Within GGA-PBEsol, a HfTi<sub>2</sub>N<sub>3</sub>(10-10) slab in P-3m1 (7.9 Å film) is found to have a work function of 4.09 eV.

Experimentally, the (0001) surface of Ti (P63/mmc) has a work function of 4.6 eV ((0001) face). a hcp titanium(0001) slab (4.6 Å film) was studied in GGA-PBEsol, where its work function equals 4.33 eV.

Within GGA-PBE, the (100) surface of InBi in P4/nmm (9.8 Å film) is found to have a work function of 3.96 eV.

Within GGA-PBEsol, a TaNbN(100) slab in P4/nmm (4.7 Å film) is found to have a work function of 3.87 eV.

When MoTe2 (1T' (monoclinic), P21/m) is measured, the work function is 4.5 eV (film, UPS). Within PBE+D3(BJ), a 2D sheet of β-molybdenum ditelluride (2 layers) is found to have a work function of 4.43 eV.

A thin film exposing the (110) face of PdAu (about 10 Å thick ({100} on the underlying cubic axes), with Cu for the outermost Au) was studied in LDA (remark: doubtful), where its work function equals 5.21 eV.

Within GGA-PBE, the (100) surface of TiNbO4 in I-4m2 (7.8 Å film) is found to have a work function of 3.79 eV.

a RuCuAl<sub>4</sub>(100) slab in P4/nmm (10.3 Å film) was studied in GGA-PBE, where its work function equals 4.36 eV.

Within LDA, a 2D sheet of niobium diselenide (under -0.75% of biaxial strain in its plane) is found to have a work function of 5.74 eV.

Within GGA-PBE, a Hf<sub>2</sub>GeSi<sub>3</sub>(100) slab in C2 (4.4 Å film) is found to have a work function of 4.11 eV.

a CsCl-type TiRu(110) slab (6.5 Å film) was studied in LDA, where its work function equals 4.85 eV.

Within GGA-PBEsol, the (10-11) surface of CdAl4 in R-3m (5.0 Å film) is found to have a work function of 4.07 eV.